DFT results

compound, symmetry, case, functional, remark, result, experimental value
Si₂H₂Cl₄, #14, at 1 GPa, HSE06+D3, -, calculated band gap 5.84 eV, -
MoPd₃, #166, -, r2SCAN meta-GGA, -, unit cell dimension a 2.767 angstrom; c 27.10 angstrom; theoretical density 11.51 g/cc; mean nearest-neighbour distance 2.734 angstrom, -
Ti₃TaTl₂C₂, #156, -, SCAN, doubtful: it includes the strain energy of another functional's geometry, formation enthalpy -0.65 eV atom⁻¹, -
TaAsSe, P4/nmm, -, r2SCAN meta-GGA, -, volume per atom 18.6 Å³ per atom, -
CuCo₅, #65, under biaxial strain of +1.5% in the (100) plane, HSE03, -, net spin moment 1.61 μ_B/atom, -
BaYFe2O5, P4/mmm, -, r2SCAN meta-GGA, doubtful, volume per atom 12.8 Å³ per atom, volume = 12.95 Å³/atom (diffraction)
PtPd₂NiGe₄, #6, +4.5% axial strain along [001] at fixed cross-section, DFT (PBEsol), -, calculated band gap 0.00 eV, -
V₄N, #221, under biaxial strain of +0.5% in the (110) plane, HSE06 hybrid DFT, -, volume per atom 11.4 Å³ per atom, -
Ti₂Cu₃Al, #65, -, DFT (PBEsol), -, formation enthalpy -0.16 eV atom⁻¹, -
C₈H₁₀N₂O₆, #1, under uniaxial strain of -1.2% in the [100] direction, PET-MAD-S 1.6+D3(BJ) (machine-learned potential), -, volume per atom 9.0 Å³ per atom, "unstrained C8H10N2O6 (P1): volume = 9.63 Å³/atom (293 K, diffraction)"
MnIrCoAl, #129, +2.4% axial strain along [001] at fixed cross-section, rVV10, -, density of states within about 0.2 eV of the Fermi energy 0.703 states/eV per atom; spin polarisation near the Fermi level 80.79 %; maximum local spin moment 3.083 Bohr magnetons; MCA energy (positive for easy-axis anisotropy) 0.229 meV per atom; K_MCA (> 0 for an easy axis) 2.730 MJ/m³; μ_orb of the most magnetic element 0.065 Bohr magnetons, -
Ba₂CdO₃, #139, in the Sr₂CdO₃ lattice, SevenNet-l3i5 (machine-learned potential), -, VRH shear modulus G 39.55 GPa; E_VRH 108.0 GPa; c11 182.1 GPa; c12 141.3 GPa; c13 73.48 GPa; c33 256.7 GPa, -
NbW₅Mo₂, #131, -, optB88-vdW, doubtful: it includes the strain energy of another functional's geometry, formation enthalpy -0.03 eV atom⁻¹, -
CoCr₂SnO₆, #146, -, r2SCAN meta-GGA, -, net spin moment 0.30 μ_B/atom, -
AgAu₃Pb, #15, -, HSE06 hybrid DFT, -, formation enthalpy 0.00 eV atom⁻¹, -
CH₇N₇O₄, #7, at 4 GPa, DFT-LDA, doubtful, directionally averaged hole effective mass (harmonic mean) 4.921 m0, -
Ta₆W, #148, -, PET-OMAD-S (machine-learned potential), without LO-TO splitting, maximum zone-center phonon frequency (no LO-TO splitting) 158 cm-1, -
GeIrF6, R-3, -, DFT (PBEsol), -, density of states within about 0.2 eV of the Fermi energy 0.580 states/eV per atom, -
LaZn₂GeP, #63, -, MACE-MPA-0 (machine-learned potential), -, minimum optical phonon frequency ω_min at the Γ point (imaginary modes negative) 21.78 cm-1, -
beta-beryllia, -, under biaxial strain of +0.5% in the (001) plane, Tersoff (force field), -, E_strain 0.720 meV per atom; half-trace of the in-plane stress tensor (compression negative) 2.723 GPa, -
V5Pd, P4/mmm, "+1.6% biaxial strain in the (001) plane, other dimensions held", MEAM (force field), -, E_strain 8.132 meV per atom; half-trace of the in-plane stress tensor (compression negative) 5.556 GPa, -
Mn₅Pt₄Au, #123, spin polarisation off, r2SCAN meta-GGA, -, unit cell dimension a 2.629 angstrom; c 18.99 angstrom; theoretical density 15.85 g/cc; mean nearest-neighbour distance 2.627 angstrom, -
NbPt₂SSe₅, #156, at 2 GPa, GFN1-xTB (tight binding), -, density of states within about 0.2 eV of the Fermi energy 0.998 states/eV per atom, -
UIrPb₂, #71, -, r2SCAN meta-GGA, doubtful: it relaxed to a cell whose proportions differ from the given one's by over 8%, formation enthalpy -0.08 eV atom⁻¹, -
PdAgZnAl, F-43m, on the lattice of PdAgZnIn, DFT (PBEsol), -, density of states within about 0.2 eV of the Fermi energy 0.297 states/eV per atom; mean carrier speed at the Fermi energy 11.72 10⁵ m/s; VRH shear modulus G 22.61 GPa; E_VRH 61.93 GPa; c11 89.14 GPa; c12 73.95 GPa, -
La₂AuZnSi₂, #187, -, vdW-DF-cx, doubtful: it includes the strain energy of another functional's geometry, formation enthalpy -0.75 eV atom⁻¹, -
Fe₃CoMn₂, #12, under biaxial strain of +0.8% in the (001) plane, MEAM (force field), -, volume per atom 11.9 Å³ per atom, -
SnSTe, #187, -, PET-OMat-S (machine-learned potential), doubtful: it includes the strain energy of another functional's geometry, formation enthalpy 0.02 eV atom⁻¹, -
AuSbTe, C2/c, -, HSE06 hybrid DFT, -, volume per atom 28.3 Å³ per atom, -
Zr₄Pt₄SnGeSi₂, #6, under uniaxial strain of -1.2% in the [001] direction, DFT (PBEsol), doubtful, CBM effective mass 1.08 m0, -
Sr2HfSnSe6, P4mm, -, r2SCAN meta-GGA, -, volume per atom 29.3 Å³ per atom, -
AuCu3, P4/nmm, -, rSCAN, doubtful: it includes the strain energy of another functional's geometry, formation enthalpy 0.01 eV atom⁻¹, "AuCu3 (L12, Pm-3m): formation enthalpy = -26.8 kJ/mol"